Simulation summary

compound, symmetry, system, measured, method, remark, result
PbZrO2Se, No. 99, -, -, GLLB-SC, doubtful, conduction-band effective mass 0.65 m₀
Ga2AlSb3, No. 44, at 3 GPa, -, PBE, -, lattice constant a 4.331 Å; lattice parameter b 12.95 Å; c 6.084 Å; volumetric mass density 5.176 g/cm³; average nearest-neighbor distance ⟨d_NN⟩ 2.640 Å; shortest Ga–neighbor distance in the first coordination shell 2.638 Å
ordered Mg0.25Cd0.5Zn0.25O, No. 8, -, -, PBEsol, -, lattice constant a 12.69 Å; lattice parameter b 3.394 Å; c 5.849 Å; volumetric mass density 5.622 g/cm³; average nearest-neighbor distance ⟨d_NN⟩ 2.021 Å; angle β between the conventional lattice vectors a and c 117.4 deg
CuInSi2O6, No. 15, -, -, PBE, -, E_form -1.93 eV atom⁻¹
rhombohedral WS2, -, -, volume = 17.74 Å³/atom (diffraction), PBE+D3(BJ), -, V/N 17.4 A^3/atom
Sn2HfGeSi2N8, No. 6, -, -, LDA, -, conduction-band effective mass 0.32 m₀
Ni3In2PBr, No. 160, -1% biaxial strain in the (0001) plane, -, WC, -, density of electronic states g(E) within roughly 0.2 eV on either side of the Fermi level 0.469 states/eV per atom
AgNiAl, No. 160, -, -, PBEsol, -, density of electronic states g(E) within roughly 0.2 eV on either side of the Fermi level 0.478 states/eV per atom; ⟨v_F⟩ 5.232 10⁵ m/s
ordered Cd0.5Zn0.5O, No. 160, +2% biaxial strain in the (0001) plane, -, PBEsol, without LO-TO splitting, highest optical phonon frequency at Γ 543 cm^-1
Ba2CuWSe6, No. 87, -, -, PBEsol, -, density of electronic states g(E) within roughly 0.2 eV on either side of the Fermi level 0.643 states/eV per atom
beta-MoGe2, I4/mmm, +0.5% biaxial strain in the (001) plane, "unstrained MoGe2 (β, I4/mmm): a = 3.313, c = 8.195 Å (X-ray diffraction); unstrained MoGe2 (β, MoSi2 type, I4/mmm): density = 8.91 g/cm³ (X-ray)", PBEsol, -, lattice constant a 3.313 Å; c 8.171 Å; volumetric mass density 8.932 g/cm³; average nearest-neighbor distance ⟨d_NN⟩ 2.665 Å; shortest Ge–neighbor distance in the first coordination shell 2.652 Å; longest Ge bond length in the first coordination shell 2.760 Å
Al4P3As, Pm, +0.75% biaxial strain in the (100) plane, -, PBEsol, -, conduction-band effective mass 0.32 m₀
diamond cubic Si, Fd-3m, -, bulk modulus = 99 GPa (experimental reference value), Tersoff (force field), -, bulk modulus 98 GPa
La7Pd3, No. 186, -, -, PET-OMat-S (machine-learned potential), -, E_form -0.52 eV atom⁻¹
ordered Sc0.5In0.5N, No. 160, -, -, PBE, -, elastic stiffness constant C13 80.08 GPa; elastic stiffness constant C33 218.8 GPa; elastic stiffness constant C44 36.01 GPa; ν (Hill average) 0.341; isotropic aggregate V_P 6.154 km/s; S-wave velocity of the polycrystalline material 3.023 km/s
Ru7Ni3, Amm2, -1.6% biaxial strain in the (100) plane, -, PET-OMat-S (machine-learned potential), -, E_strained − E_unstrained 11.84 meV atom⁻¹; average in-plane stress (tensile positive) -9.564 GPa
LiBiCr4O8, No. 119, +1.2% uniaxial strain along [100], -, PBEsol, -, magnetic moment 0.00 μ_B/atom
FeSbAs, No. 31, -, -, PET-OMAD-S (machine-learned potential), -, V/N 17.0 A^3/atom
CdZnS2, P-4m2, -1% biaxial strain in the (110) plane, -, PBE, -, E_strained − E_unstrained 1.118 meV atom⁻¹; average in-plane stress (tensile positive) -0.675 GPa
ordered MoS0.25Se1.75, No. 8, "+2.4% biaxial strain in the (100) plane, other dimensions held", -, PBE+D3(BJ), -, computed band gap E_g 0.62 eV
GeSiN2O, Cm, -3% uniaxial strain along [100], -, PBE, -, lattice constant a 5.502 Å; lattice parameter b 9.245 Å; c 5.040 Å; volumetric mass density 3.750 g/cm³; average nearest-neighbor distance ⟨d_NN⟩ 1.719 Å; shortest O–neighbor distance in the first coordination shell 1.645 Å
WCoCuAl, No. 99, -1% uniaxial strain along [100], -, EAM (force field), -, E_strained − E_unstrained 0.213 meV atom⁻¹; uniaxial normal stress (compression negative) -0.486 GPa
YAlN2, No. 164, -, -, PET-OMat-S (machine-learned potential), without LO-TO splitting, highest optical phonon frequency at Γ 655 cm^-1
ordered W0.5Mo0.5O3, -, ultrathin sheet, -, PBE, doubtful, E_vac − E_VBM 8.75 eV